At the r2SCAN level, orthorhombic chromium(II) orthosilicate (space group #70) (remark: in its own antiferromagnetic order) shows a net magnetization of 0.0 μB/atom.

According to RPBE, cubic gadolinium gallium garnet (space group #230) (remark: in its own antiferromagnetic order) has a net magnetization of 0.0 μB/atom.

At the rev-vdW-DF2 level, orthorhombic Ba2 Gd1 In1 Te5 (space group #36) (remark: in its own antiferromagnetic order) shows a net magnetization of 0.0 μB/atom.

At the r2SCAN+D4 level, RuO2 (space group P42/mnm) (remark: in its own antiferromagnetic order) shows a net magnetization of 0.0 μB/atom.

According to HSEsol, Ni3Si (space group Pm-3m) has a net magnetization of 0.0 μB/atom.

At the PBE0 level, orthorhombic sodium manganese trifluoride (space group #62) (remark: in its own antiferromagnetic order) shows a net magnetization of 0.0 μB/atom.

At the r2SCAN0 level, MoPt2-type VPt2 (remark: in its own antiferromagnetic order) shows a net magnetization of 0.0 μB/atom.

As measured, CrCl3 (rhombohedral low-temperature phase, R-3) has a saturation moment per atom of 0.75 μB (in a saturating field, 2 K, magnetization). According to BEEF-vdW, monoclinic chromium(III) chloride (space group #12) has a net magnetization of 0.8 μB/atom.

According to AM05, cubic Ce1 P12 Ru4 (space group #204) has a net magnetization of 0.0 μB/atom.

According to BEEF-vdW, hexagonal barium manganite (space group #186) (remark: in its own antiferromagnetic order) has a net magnetization of 0.0 μB/atom.

According to revPBE, TiAl3-type TaPd3 has a net magnetization of 0.0 μB/atom.

In the lab, MnNiSb (F-43m) shows a saturation moment per atom of 1.317 μB (half-Heusler, MgAgAs-type C1b, single crystal, 2 K, SQUID-VSM magnetometry). At the optB88-vdW level, half-Heusler MnNiSb (space group #216) shows a net magnetization of 1.3 μB/atom.

As measured, MnB (Pnma) has a saturation moment per atom of 0.96 μB (0 K). According to optB86b-vdW, FeB-type manganese monoboride has a net magnetization of 0.9 μB/atom.

In the lab, Na1 S2 Yb1 (R-3m) shows a saturation moment per atom of 0.4 μB (in a saturating field, in the basal plane, high-field magnetization). At the B3LYP level, rhombohedral Na1 S2 Yb1 (space group #166) (remark: in its own antiferromagnetic order) shows a net magnetization of 0.0 μB/atom.

According to revPBE, CsCl-type YIr has a net magnetization of 0.0 μB/atom.